{"formula": "K4SeS5", "sg": "Cm", "xc": "PET-MAD-S 1.6 (machine-learned potential)", "energy of formation [eV per atom]": -1.00}
{"formula": "CdZn2S3", "sg": "Cc", "case": "at 8 GPa", "xc": "DD-r²SCANH", "calculated smallest direct gap [eV]": 3.697}
{"formula": "cubic intermetallic RuZnGaAl", "sg": "F-43m", "xc": "DFT-PBEsol", "density of states within about 0.2 eV of the Fermi level [states/eV per atom]": 0.527, "mean Fermi velocity [10⁵ m/s]": 5.544, "Drude plasma energy (mean over directions) [eV]": 6.021, "resistivity times mean free path, ρλ (mean over directions) [10⁻¹⁶ Ω m²]": 8.739}
{"formula": "orthorhombic rubidium copper hafnium sulfide Rb2Cu2HfS4", "sg": "C222", "case": "+1.5% uniaxial strain parallel to [001]", "xc": "DFT-HSE06", "lowest optical phonon at the zone centre (negative if imaginary) [cm⁻¹]": 41.87}
{"formula": "Sn", "sg": "Cmcm", "xc": "PET-OMat-S (machine-learned potential)", "volume [Å³ per atom]": 40.0, "experiment": "Sn (I41/amd): volume 27.05 Å³/atom (diffraction)"}
{"formula": "trigonal barium platinum tungsten oxide BaPtWO6", "sg": "P312", "xc": "PET-OMAD-S (machine-learned potential)", "bulk modulus [GPa]": 91}
{"formula": "tetragonal intermetallic SrNbIr2Al", "sg": "I-4m2", "xc": "DFT-HSE06", "calculated band gap [eV]": 0.00}
{"formula": "Tl2ICl", "sg": "Pm", "xc": "optPBE-vdW", "highest zone-centre vibration of the computed cell [cm⁻¹]": 121.7, "energy of mixing from TlI and TlCl in the Cmcm structure [meV/atom]": 34.26}
{"formula": "rhombohedral intermetallic Ta2ZnGa3", "sg": "R-3m", "xc": "DFT-PBEsol", "resistivity at 300 K [μΩ cm]": 16.9}
{"formula": "rhombohedral N8SiZr5", "sg": "R-3m", "xc": "GLLB-SC", "hole mass (harmonic mean over directions) [m_e]": 0.747}
{"formula": "Rb3CuI2", "sg": "Immm", "case": "+0.5% biaxial strain in the (001) plane", "xc": "SG4", "energy relative to the unstrained cell [meV/atom]": 0.093, "mean in-plane stress, positive in tension [GPa]": 0.076}
{"formula": "tetragonal intermetallic TiTa2", "sg": "I4/mmm", "xc": "PET-MAD-S 1.6 (machine-learned potential)", "volume [Å³ per atom]": 17.8}
{"formula": "BaPt2Zn4", "sg": "I4/mmm", "xc": "vdW-DF-cx", "density of states within about 0.2 eV of the Fermi level [states/eV per atom]": 0.397}
{"formula": "monoclinic strontium lanthanum yttrium fluoride SrLaYF8", "sg": "C2", "xc": "WC", "remark": "doubtful: it includes the strain energy of another functional's geometry", "energy of mixing from SrY2F8 and SrLa2F8 in the C2/m structure [meV/atom]": 8.888}
{"formula": "monoclinic ordered Ga0.25Al0.75As", "sg": "P2/m", "xc": "DFT-HSE06", "volume [Å³ per atom]": 18.3}
{"formula": "tetragonal intermetallic Fe8Co2InSn", "sg": "I4/mmm", "xc": "r²SCAN+rVV10", "remark": "doubtful: it includes the strain energy of another functional's geometry", "energy of formation [eV per atom]": 0.07}
{"formula": "monoclinic calcium manganese carbide Ca3MnC4", "sg": "C2/m", "xc": "MACE-MPA-0 (machine-learned potential)", "energy of formation [eV per atom]": -0.07}
{"formula": "trigonal beryllium cadmium telluride BeCd2Te3", "sg": "P3m1", "case": "+2.4% (0001) biaxial strain, out-of-plane dimension fixed", "xc": "DD-r²SCANH+SOC", "calculated band gap [eV]": 1.86}
{"formula": "cubic palladium monogermanide (PdGe)", "sg": "P213", "xc": "DFT-r2SCAN", "volume [Å³ per atom]": 15.7, "experiment": "PdGe (Pnma): volume 15.75 Å³/atom (diffraction)"}
{"formula": "trigonal intermetallic Pd2Ga3", "sg": "P-3m1", "xc": "DFT-HSE06", "remark": "without LO-TO splitting", "top optical phonon [cm⁻¹]": 214}
{"formula": "orthorhombic ruthenium copper platinum oxide Ru2CuPtO8", "sg": "Immm", "case": "-1% (100) biaxial strain", "xc": "PET-OMat-S (machine-learned potential)", "lowest optical phonon at the zone centre (negative if imaginary) [cm⁻¹]": 109.8}
{"formula": "monoclinic AsP2SeY4", "sg": "P2/m", "case": "+1.5% (001) biaxial strain", "xc": "WC", "calculated band gap [eV]": 0.00}
{"formula": "orthorhombic BiIn2O8Sb", "sg": "Immm", "xc": "DFT-HSE06", "calculated smallest direct gap [eV]": 1.435, "hole mass (harmonic mean over directions) [m_e]": 1.539}
{"formula": "hexagonal pentafluorophosphorane (PF5)", "sg": "P63/mmc", "case": "at 1 GPa", "xc": "r²SCAN+D3(BJ)", "calculated smallest direct gap [eV]": 8.627}
{"formula": "rhombohedral CaSeTe3Zn3", "sg": "R3m", "xc": "DFT-PBEsol", "remark": "doubtful", "mean electronic relative permittivity": 7.511, "long-wavelength refractive index (mean over directions)": 2.741}
{"formula": "orthorhombic intermetallic CrNi2", "sg": "Immm", "case": "lattice parameters set to MoNi2 values", "xc": "DFT-HSE06", "remark": "without LO-TO splitting", "top optical phonon [cm⁻¹]": 232}
{"formula": "monoclinic molybdenum tin selenide MoSn2Se6", "sg": "C2/m", "xc": "r²SCAN+rVV10", "energy of formation [eV per atom]": -0.41}
{"formula": "monoclinic intermetallic In2SnBi2", "sg": "C2/m", "case": "-1% (100) biaxial strain", "xc": "PET-MAD-S 1.6 (machine-learned potential)", "remark": "doubtful: it relaxed to a cell whose proportions differ from the given one's by over 8%", "volume [Å³ per atom]": 29.7}
{"formula": "rhombohedral trizirconium tetranitride (Zr3N4)", "sg": "R-3m", "xc": "HSEsol", "calculated smallest direct gap [eV]": 2.024, "experiment": "Zr3N4 (cubic Th3P4 type, I-43d): band gap 1.6 eV (direct; spectroscopy combined with theory, soft X-ray spectroscopy)"}
{"formula": "tetragonal CdLiO4P", "sg": "I-4", "xc": "MACE-MPA-0+D3(BJ) (machine-learned potential)", "energy of formation [eV per atom]": -2.23}
{"formula": "Mg6SO3Se2", "sg": "P1", "case": "+3% biaxial strain in the (100) plane", "xc": "r²SCAN+rVV10", "volume [Å³ per atom]": 17.8}
{"formula": "tetragonal silver zinc lead telluride Ag2ZnPbTe4", "sg": "I-4", "xc": "r²SCAN+SOC", "density of states within about 0.2 eV of the Fermi level [states/eV per atom]": 0.137}